First-principles data

compound  space group  lab value  theory  V/N [Å³/atom]
ZnCl2  P42/mnm  ZnCl2 (P21/c): volume 25.33 Å³/atom (diffraction)  PBE  22.7